formula & symmetry & expt. & method & incompressibility [GPa] \\
\hline
Zr2InC MAX phase & P63/mmc & bulk modulus 127 GPa (211 MAX phase, hexagonal, powder, high-pressure XRD in DAC) & vdW-DF3-opt2 & 125 \\